Calculated properties

Zn2CdHgS3Se (Pm), -2.4% biaxial strain in the (001) plane by evGW0@r²SCAN => theoretical direct gap E<sub>g</sub>,dir 1.625 eV
Pb2 S2 Se1 Sn2 Te1 (Pm, monoclinic) by DFT-LDA => CBM effective mass 0.23 m_0
Sr2CuO3 (Immm) by MS1 => density of states N(E) averaged over approximately E<sub>F</sub> ± 0.2 eV 0.115 states/eV per atom
RhCu2Al (F-43m) by MACE-MPA-0 (machine-learned potential) => formation enthalpy -0.39 eV/atom
ordered Ga<sub>0.8</sub>Al<sub>0.2</sub>N (I-4m2, tetragonal) by PET-MAD-S 1.6 (machine-learned potential) (remark: without LO-TO splitting) => highest Γ-point phonon frequency 775 cm-1
Mn1 Rh1 (Pm-3m, cubic), +2.4% biaxial strain in the (110) plane, other dimensions held by GGA-PBEsol => density of states N(E) averaged over approximately E<sub>F</sub> ± 0.2 eV 0.815 states/eV per atom, Fermi velocity averaged over the Fermi surface 3.813 10⁵ m/s, electron spin polarization in an energy window around E<sub>F</sub> 80.21 %, highest spin moment of any atom 3.513 Bohr magnetons, energy relative to the unstrained structure 21.90 meV per atom, mean biaxial stress (tension positive) 10.18 GPa; vs experiment: unstrained Mn1 Rh1 (tetragonal CuAu (L1_0) type, P4/mmm): ordered moment 2.3 μB (for Mn, 77 K, neutron diffraction)
I1 N1 Zn2 (P6<sub>3</sub>/mmc, hexagonal), at 0.5 GPa by r2SCAN meta-GGA => density of states N(E) averaged over approximately E<sub>F</sub> ± 0.2 eV 0.101 states/eV per atom
Ba2 H4 Pd1 (I4/mmm, tetragonal) by PET-MAD-S 1.6 (machine-learned potential) => bulk modulus K 30 GPa
Ga1 Ni1 Pt2 (P4/mmm, tetragonal), +2.25% shear strain between [001] and [100] by SCAN+rVV10 => total magnetic moment per atom 0.23 Bohr magnetons per atom
Ca4ZnO5 (I4), +5.4% shear strain between [001] and [110] by GGA-PBEsol => theoretical direct gap E<sub>g</sub>,dir 3.179 eV
Au4 V1 (C2/m, monoclinic) by WC => density of states N(E) averaged over approximately E<sub>F</sub> ± 0.4 eV 0.753 states/eV per atom, highest spin moment of any atom 2.007 Bohr magnetons; vs experiment: Au4 V1 (I4/m): ordered moment 1 μB (for V, pulsed-field magnetization)
Al1 Au1 Cs2 H6 (Cm, monoclinic), on the lattice of Cs2AuGaH6 by GGA-PBEsol (remark: without LO-TO splitting) => highest Γ-point phonon frequency 2029 cm-1
C2 Hf2 Nb1 Ti1 (Pm, monoclinic) by r2SCAN meta-GGA => density of states N(E) averaged over approximately E<sub>F</sub> ± 0.2 eV 0.611 states/eV per atom, direction-averaged ω<sub>p</sub> 3.819 eV, direction-averaged ρλ 13.31 10⁻¹⁶ Ω m²
Mg1 S3 Te2 Zn4 (I-4m2, tetragonal) by WC (remark: doubtful: it includes the strain energy of another functional's geometry) => formation enthalpy -0.68 eV/atom
AlBN2 (R3m), +3% biaxial strain in the (0001) plane by GGA-PBEsol => cell parameter a 2.932 Å, unit-cell parameter c 13.89 Å, density 3.170 g/cc, avg. NN distance r<sub>NN</sub> 1.660 Å, minimum first-shell coordination distance d<sub>min</sub> of B 1.516 Å, maximum first-shell bond length around boron 1.516 Å
Al1 Mo1 Si1 (P3<sub>2</sub>12, trigonal) by HISS => density of states N(E) averaged over approximately E<sub>F</sub> ± 0.2 eV 0.407 states/eV per atom
TiPtSi (F-43m) by DD-RSH-CAM => theoretical E<sub>g</sub> 1.53 eV
Cs1 O8 Rb1 S2 Sr1 (R3m, rhombohedral) by HSE06 hybrid DFT => theoretical E<sub>g</sub> 7.59 eV
As2 B1 Ga1 (P3m1, trigonal), +2.4% biaxial strain in the (0001) plane by GGA-PBEsol => energy relative to the unstrained structure 13.00 meV per atom, mean biaxial stress (tension positive) 4.611 GPa
Au3 K3 P2 (R-3m, rhombohedral) by GGA-PBEsol (remark: doubtful) => CBM effective mass 0.27 m_0
Cu2 W1 (P6/mmm, hexagonal) by HSE06 hybrid DFT => formation enthalpy 0.54 eV/atom
Cr1 Se1 Te1 (P3m1, trigonal) by PBEsol+SOC => density of states N(E) averaged over approximately E<sub>F</sub> ± 0.2 eV 0.542 states/eV per atom, highest spin moment of any atom 2.651 Bohr magnetons, largest orbital moment magnitude on any atom 0.007 Bohr magnetons
wurtzite AlSb (P63mc), -0.75% biaxial strain in the (0001) plane by rSCAN => energy relative to the unstrained structure 1.360 meV per atom, mean biaxial stress (tension positive) -0.992 GPa
Cd2 Pb3 S2 Se3 (R3m, rhombohedral) by GGA-PBEsol => lowest zone-center optical phonon frequency (negative if imaginary) 34.99 cm-1
Cu1 K4 O2 Rb1 Se1 (P4/mmm, tetragonal) by r²SCAN+D4 (remark: without LO-TO splitting) => highest Γ-point phonon frequency 642 cm-1
H2 S3 Se1 Y2 (Pm, monoclinic), +0.75% uniaxial strain along [010] by PET-OMat-S+D3(BJ) (machine-learned potential) => V/N 21.5 Å³ per atom
ScHfZn4 (P4/mmm) by HSE06 hybrid DFT => density of states N(E) averaged over approximately E<sub>F</sub> ± 0.2 eV 0.423 states/eV per atom
Hf3 Ir6 Mg2 Mn1 (Immm, orthorhombic) by PET-OMat-S (machine-learned potential) => formation enthalpy -0.75 eV/atom
Ag1 F6 Ti1 (P-1, triclinic), +1.5% biaxial strain in the (001) plane by PBEsol+SOC => highest spin moment of any atom 0.583 Bohr magnetons, largest orbital moment magnitude on any atom 0.114 Bohr magnetons
As1 Ba2 (I4/mmm, tetragonal), +1.5% biaxial strain in the (100) plane by GGA-PBEsol => density of states N(E) averaged over approximately E<sub>F</sub> ± 0.2 eV 0.627 states/eV per atom, energy relative to the unstrained structure 3.890 meV per atom, mean biaxial stress (tension positive) 1.117 GPa
InGa2AlP4 (I-4) by GGA-PBEsol => bulk modulus K 80 GPa
Ag3 Ca1 Si2 (P6/mmm, hexagonal) by GGA-PBEsol => bulk modulus K 85 GPa